Q: What does r2SCAN with HSE06 band edges give for Rh vacancy in Sr2RhTaO6 (space group I4/m) (remark: further charges may be stable)?
A: The transition level above valence band (-2/-3) is 0.55 eV and the transition level below conduction band (-2/-3) is 2.46 eV.

Q: What does r2SCAN with HSE06 band edges give for As on S's site in Bi3In4S10 (space group P-1) (site 2i at 0.37 0.52 0.9)?
A: The transition level above valence band (+3/-1) is 0.51 eV and the transition level below conduction band (+3/-1) is 1.07 eV.

Task: estimate the HSE06 result for a pair made of B on the Be site and B on the Be site in wurtzite beryllium oxide.
Answer: binding energy (positive if they attract) (Fermi level at the valence band's top) -0.80 eV, binding energy (positive if they attract) (Fermi level at mid-gap) -0.80 eV and binding energy (positive if they attract) (between neutral defects) 3.27 eV

Task: estimate the r²SCAN result for the neutral Ti vacancy in rhombohedral Ti5CN4 (space group R-3m) (3a site (0, 0, 0), Ti-rich conditions).
Answer: unrelaxed formation energy 3.96 eV and change of net moment 0.0 μB

Q: What does r2SCAN with HSE06 band edges give for Zn vacancy in Cu6Zn3Sn3Se4S8 (space group Cm) (site 2a at 0.51 0 0.51, in the growth that favours it most) (remark: further charges may be stable)?
A: The formation energy with Fermi level in mid gap is 1.17 eV.

Task: estimate the r2SCAN+rVV10 with HSE06 band edges result for Te vacancy in Zn2TeSe (space group R3m).
Answer: transition level above valence band (+2/0) 0.54 eV, transition level below conduction band (+2/0) 1.00 eV, transition level above valence band (0/-2) 1.49 eV and transition level below conduction band (0/-2) 0.05 eV

Q: What does HSE06 give for a Ca interstitial in orthorhombic Sr3CaO4 (space group Cmmm) (remark: further charges may be stable)?
A: The transition level above valence band (+2/+1) is 4.72 eV, the transition level below conduction band (+2/+1) is 0.09 eV, the transition level above valence band (+1/0) is 4.79 eV and the transition level below conduction band (+1/0) is 0.02 eV.

Task: estimate the HSE06 result for the O vacancy in monoclinic Cd2P6O17 (space group P21/c) (Wyck. 2a, frac. coords. 0 0 0) (remark: further charges may be stable; By its imaginary polar vibration the perfect crystal would distort at 0 K, and these numbers are for the undistorted form).
Answer: transition level above valence band (+2/0) 2.82 eV and transition level below conduction band (+2/0) 3.63 eV

Q: What does HSE06 give for Cl on S's site in CdS (space group P63mc) (site 2a at 0 0 0.13)?
A: The transition level above valence band (+1/0) is 2.14 eV and the transition level below conduction band (+1/0) is 0.03 eV.

Q: What does r²SCAN give for the (10-11) surface of hexagonal Ba3Al5 (space group P63/mmc) (Ba-terminated, with Al beneath)?
A: The work function is 2.62 eV.

Task: estimate the r²SCAN result for the (11-20) surface of hexagonal Zr6PtSb2 (space group P-62m) (terminated by 2 Zr, with PtSb2 beneath and, on the other side, Zr-terminated, with 2 Zr beneath).
Answer: mean surface energy 1.64 J/m² and mean tensile surface stress averaged over directions 0.7 N/m

Task: estimate the r²SCAN result for rhombohedral Sr3Cr2O8 (space group R-3m).
Answer: energy of formation -2.71 eV/atom

Task: estimate the r²SCAN result for the (111) surface of orthorhombic LaRu2B2 (space group Fddd) (La-terminated, with B beneath).
Answer: outer atoms move out from slab middle (La) -0.10 Å

Task: estimate the r²SCAN result for the (11-20) surface of rhombohedral MgIn2TiO6 (space group R3) (terminated by 2 O, with O beneath, from the bulk band edges).
Answer: electron affinity 4.00 eV

Task: estimate the r²SCAN result for the neutral C vacancy in tetragonal YRh2B2C (space group I4/mmm) (C-rich growth conditions).
Answer: defect formation energy 0.17 eV

Task: estimate the r²SCAN result for the (001) surface of triclinic BaMg2(BO3)2 (space group P-1) (MgO-terminated, with B beneath).
Answer: surface energy 0.69 J/m2

Q: What does r²SCAN give for Ti and Zr on each other's sites in ZrTi7N8 (space group Fm-3m) (charge: 0)?
A: The energy to exchange two nearby atoms is -0.15 eV.

Task: estimate the r²SCAN result for the (001) surface of samsonite (Ag4MnSb2S6) (S-terminated, with Sb beneath).
Answer: surface energy 0.35 J/m2

Q: What does r2SCAN+U give for beta-MnO2 (space group P42/mnm)?
A: The volume is 9.2 Å³/atom.
In the lab, it shows a volume of 9.21 Å³/atom (diffraction).

Q: What does r²SCAN give for a dilute P solute in TiGeSi (space group C2/c) (remark: it replaces Si)?
A: The heat of solution at saturation is 0.46 eV and the change of volume is -1.4 Å³ per solute atom.

Q: What does r2SCAN with HSE06 band edges give for Fe on the Ga site in rhombohedral CdGa4As4S (space group R3m) (Wyck. 3a, frac. coords. 0 0 0.6)?
A: The zero phonon line (electron capture at charge 0) is 0.72 eV, the relaxation energy (electron capture at charge 0) is 0.16 eV, the mean phonon energy (electron capture at charge 0) is 29 meV, the lower bound on the Huang Rhys factor (electron capture at charge 0) is 5.5, the classical barrier to nonradiative capture (electron capture at charge 0) is 0.49 eV and the emission peak if radiative (electron capture at charge 0) is 0.56 eV.

Q: What does r2SCAN+rVV10 with HSE06 band edges give for Nd on the Ba site in tetragonal BaMgBiF (space group P4/nmm) (defect formation energy minimized over growth conditions)?
A: The formation energy with Fermi level in mid gap is 0.43 eV.

Task: estimate the r²SCAN result for Be and Zn on each other's sites in RbZnBe3F9 (space group P-6c2) (charge: 0) (remark: ends as another defect, in which an exchanged atom lies far from the site that it was given).
Answer: energy to exchange two nearby atoms 1.46 eV

Task: estimate the r²SCAN result for the (10-11) surface of rhombohedral Ca3RuO6 (space group R-3) (CaO2-terminated, with Ru beneath).
Answer: work function 3.83 eV